Simulation summary

1. rock salt HfN (001), film thickness 11.2 Å: PBE E$_{vac}$ − E$_{F}$ 2.17 eV; vs measured: HfN (Fm-3m): work function 3.7 eV
2. MoSnSi (0001) (P3$_{2}$12, No. 153), film thickness 9.3 Å: vdW-DF-cx E$_{vac}$ − E$_{F}$ 4.21 eV
3. Ta3V2C5 (Immm), (001) surface, 7.7 Å film: PBE E$_{vac}$ − E$_{F}$ 4.24 eV
4. Ti (0001) (P6/mmm, No. 191), film thickness 9.3 Å: PBE E$_{vac}$ − E$_{F}$ 3.35 eV; vs measured: Ti (P63/mmc): work function 4.45 eV ((0001) face)
5. HfTiN (100) (Cmmm, No. 65), film thickness 3.5 Å: PBE E$_{vac}$ − E$_{F}$ 3.21 eV
6. TiCrC2 (R-3m), (11-20) surface, 5.9 Å film: PBEsol (remark: doubtful) E$_{vac}$ − E$_{F}$ 4.35 eV
7. PtCu2Al2, (001) film, about 13 Å thick ({110} on the underlying tetragonal axes), with Ni for the outermost Cu: r²SCAN E$_{vac}$ − E$_{F}$ 4.22 eV
8. SnTiSe4, sheet: PBEsol E$_{vac}$ − E$_{F}$ 5.85 eV